According to PBEsol, a substitutional Ga impurity at the Ti site (Ga_Ti) in Sn2TiO4 in P4_2/mbc, tetragonal (substituted fraction x = 1/4) has a calculated widest gap near the Fermi level of 0.993 eV and a calculated gap between filled and empty levels of 0.000 eV. Measurements on Sn2TiO4 (P42/mbc) find an optical gap of 1.5 eV (roughly, the onset of the photovoltage, at an unstated temperature, by surface photovoltage spectroscopy, on a powder).

According to r2SCANh, alpha-Si3N4 in P31c has a calculated widest gap near the Fermi level of 6.063 eV and a calculated gap between filled and empty levels of 6.063 eV. Experimentally, Si3N4 (P31c) has an optical gap of 5.6 eV (powder, diffuse reflectance edge).

According to HSE06@PBE, HfZr3S8 in P1, triclinic has a calculated widest gap near the Fermi level of 1.895 eV and a calculated gap between filled and empty levels of 1.895 eV.

According to PBE+D3, In2AlGaO6 in R3, rhombohedral has a calculated widest gap near the Fermi level of 1.813 eV and a calculated gap between filled and empty levels of 1.813 eV.